La4Ga2SiGe5 (space group C2) by DFT-HSE06 -> formation energy from the elements -0.79 eV/atom
BaSrBi₂O₂Te₃ (space group Cm) by DFT-r2SCAN (remark: doubtful) -> me* 0.40 m0
CsRbH₄N₂ (space group Pm), biaxial ε∥ = -1.5%, (001) plane by DFT-HSE06 -> calculated bandgap energy 3.32 eV
NiSn4 (space group I4/mmm), +2.4% biaxial strain in the (001) plane, other dimensions held by DFT-r2SCAN (remark: without LO-TO splitting) -> highest phonon wavenumber at q = 0 (without LO–TO splitting) 152 cm⁻¹
delafossite AgInO₂ (space group R3̄m), +2% strain applied along the [112̄0] axis by SOGGA -> calculated bandgap energy 0.20 eV [lab value: unstrained AgInO2 (3-layer polytype, R-3m): band gap = 2.05 eV (powder, diffuse reflectance)]
TiPdIn (space group P6₃/mmc) by DFT-PBEsol -> formation energy from the elements -0.49 eV/atom
BaAl₄Ge₂Si (space group P4/mmm) by DFT-r2SCAN -> cell volume per atom 21.9 Å³/atom
LaAuSb₂ (space group P4/nmm) by DFT-PBEsol -> density of states within about 0.2 eV of the Fermi energy 0.305 states/eV per atom
Cu₂CdPbS₂Se₂ (space group Fmm2) by DFT-r2SCAN -> minimum optical phonon frequency ω_min at the Γ point (imaginary modes negative) 53.30 cm⁻¹, isotropic average of the lattice thermal conductivity tensor at room temperature 4.658 W/(m K), isotropic average of the lattice thermal conductivity tensor at room temperature in the absence of isotopic disorder 4.696 W/(m K)
LaSbO4 (space group I41/a) by rMS-RPBEl -> me* 0.48 m0
BaSrZrS₄ (space group P2₁/m) by DFT (LDA) -> calculated direct gap Eg,dir 2.201 eV
LiZnSb (space group F-43m) by GW (G0W0 from PBE) -> calculated direct gap Eg,dir 1.461 eV